{"compound": "(112̄0) Co4 Ni2 Pt1 surface", "space_group": "R3m, No. 160", "system": "6.4 Å thick film", "method": "DFT-LDA", "D(E) averaged from about 0.2 eV below to about 0.2 eV above EF [states/eV per atom]": 1.336, "max. atomic spin moment ms [μ_B]": 1.919}
{"compound": "(110) Ir4 Mg1 surface", "space_group": "I4/m, No. 87", "system": "8.6 Å thick film", "method": "GGA-PBEsol", "D(E) averaged from about 0.2 eV below to about 0.2 eV above EF [states/eV per atom]": 0.998}
{"compound": "(100) Al1 Ti4 surface", "space_group": "Imma, No. 74", "system": "4.4 Å thick film", "method": "HSE06 hybrid DFT", "D(E) averaged from about 0.2 eV below to about 0.2 eV above EF [states/eV per atom]": 1.306}
{"compound": "(101̄0) Mg1 Sn5 surface", "space_group": "P6̄2m, No. 189", "system": "19.7 Å thick film", "method": "HSE06 hybrid DFT", "D(E) averaged from about 0.2 eV below to about 0.2 eV above EF [states/eV per atom]": 0.457}
{"compound": "Nb1 Ta1 V1 W1", "system": "(110) film, around 11 angstroms thick, outermost niobium swapped out for hafnium", "method": "rev-vdW-DF2", "D(E) averaged from about 0.2 eV below to about 0.2 eV above EF [states/eV per atom]": 1.296}
{"compound": "Fe1 Ni1", "space_group": "P4/nmm, No. 129", "method": "GGA-PBEsol", "D(E) averaged from about 0.2 eV below to about 0.2 eV above EF [states/eV per atom]": 0.954, "mean Fermi velocity ⟨vF⟩ [10⁵ m/s]": 3.005, "max. atomic spin moment ms [μ_B]": 2.395, "experiment": "Fe1 Ni1 (alloy, Fm-3m): ordered moment 2.6 μB (for Fe, neutron diffuse scattering)"}
{"compound": "YSc4", "space_group": "I4/mmm", "method": "HSE06 hybrid DFT", "D(E) averaged from about 0.2 eV below to about 0.2 eV above EF [states/eV per atom]": 1.503}
{"compound": "YCu3P2", "space_group": "P-3m1", "method": "r2SCAN+rVV10", "D(E) averaged from about 0.2 eV below to about 0.2 eV above EF [states/eV per atom]": 0.066}
{"compound": "(100) Au1 Sb2 Sn1 surface", "space_group": "Cmmm, No. 65", "system": "8.8 Å thick film", "method": "HSE06 hybrid DFT", "remark": "doubtful", "D(E) averaged from about 0.2 eV below to about 0.2 eV above EF [states/eV per atom]": 0.571}
{"compound": "(010) Ge1 Pd5 Pt1 Si2 surface", "space_group": "Amm2, No. 38", "system": "16.7 Å thick film", "method": "GGA-PBEsol", "D(E) averaged from about 0.2 eV below to about 0.2 eV above EF [states/eV per atom]": 0.218}
{"compound": "Si1 W1 Zr1", "system": "(001) film, ~8 Å thick, indexed on the ordered crystal's axes, outermost Zr replaced by Ta", "method": "HSE06 hybrid DFT", "D(E) averaged from about 0.2 eV below to about 0.2 eV above EF [states/eV per atom]": 0.426}
{"compound": "Mo1 Re1 S4", "space_group": "Pc, No. 7", "system": "sheet, layer count 1", "method": "r2SCAN meta-GGA", "D(E) averaged from about 0.2 eV below to about 0.2 eV above EF [states/eV per atom]": 0.567}
{"compound": "(110) Ag5 Cu1 surface", "space_group": "P4/mmm, No. 123", "system": "6.0 Å thick film", "method": "HSE06 hybrid DFT", "remark": "doubtful", "D(E) averaged from about 0.2 eV below to about 0.2 eV above EF [states/eV per atom]": 0.298}
{"compound": "(110) Co1 Pt1 Si1 surface", "space_group": "F4̄3m, No. 216", "system": "3.9 Å thick film", "method": "GGA-PBEsol", "D(E) averaged from about 0.2 eV below to about 0.2 eV above EF [states/eV per atom]": 1.073, "spin polarization ratio near the Fermi energy [%]": -56.28, "max. atomic spin moment ms [μ_B]": 1.214}
{"compound": "(001) Ga1 Mg1 Sc1 surface", "space_group": "Pnma, No. 62", "system": "4.1 Å thick film", "method": "BEEF-vdW", "D(E) averaged from about 0.2 eV below to about 0.2 eV above EF [states/eV per atom]": 1.271}
{"compound": "In2 La3 Mg3 Pd1", "system": "(10-10) film, ~13 Å thick, indexed on the ordered crystal's axes, outermost In replaced by Sn", "method": "optB86b-vdW", "D(E) averaged from about 0.2 eV below to about 0.2 eV above EF [states/eV per atom]": 0.955}
{"compound": "(100) Ag1 In2 Ni1 surface", "space_group": "Imm2, No. 44", "system": "8.8 Å thick film", "method": "GGA-PBEsol", "D(E) averaged from about 0.2 eV below to about 0.2 eV above EF [states/eV per atom]": 0.458}
{"compound": "(001) Ga2 La5 surface", "space_group": "C2/c, No. 15", "system": "8.7 Å thick film", "method": "mBEEF", "remark": "doubtful: the cells may differ in a second way, such as a distortion that only some of them made, so their differences needn't come from the stated change", "D(E) averaged from about 0.2 eV below to about 0.2 eV above EF [states/eV per atom]": 1.170}
{"compound": "(101̄0) Mn5 Ni1 surface", "space_group": "P6̄2m, No. 189", "system": "7.4 Å thick film", "method": "GGA-PBEsol", "remark": "doubtful", "D(E) averaged from about 0.2 eV below to about 0.2 eV above EF [states/eV per atom]": 0.982, "spin polarization ratio near the Fermi energy [%]": 14.99, "max. atomic spin moment ms [μ_B]": 3.461}
{"compound": "(110) Bi3 Sb1 Sc4 surface", "space_group": "P2/c, No. 13", "system": "10.6 Å thick film", "method": "GGA-PBEsol", "D(E) averaged from about 0.2 eV below to about 0.2 eV above EF [states/eV per atom]": 0.214}
{"compound": "(001) Cu3 Ni1 Pt2 surface", "space_group": "I4₁/amd, No. 141", "system": "22.0 Å thick film", "method": "r2SCAN+rVV10", "D(E) averaged from about 0.2 eV below to about 0.2 eV above EF [states/eV per atom]": 0.858}
{"compound": "ZrPd2Si2", "space_group": "Cmc21", "system": "(010) surface, 16.8 Å film", "method": "r2SCAN meta-GGA", "D(E) averaged from about 0.2 eV below to about 0.2 eV above EF [states/eV per atom]": 0.458}
{"compound": "(100) Ag1 Ga2 Sc2 surface", "space_group": "P4/mbm, No. 127", "system": "13.4 Å thick film", "method": "GGA-PBEsol", "D(E) averaged from about 0.2 eV below to about 0.2 eV above EF [states/eV per atom]": 0.859}
{"compound": "(001) Cu1 Fe1 Pd3 surface", "space_group": "Cmcm, No. 63", "system": "5.8 Å thick film", "method": "GGA-PBEsol", "D(E) averaged from about 0.2 eV below to about 0.2 eV above EF [states/eV per atom]": 0.803, "spin polarization ratio near the Fermi energy [%]": -65.38, "max. atomic spin moment ms [μ_B]": 3.358}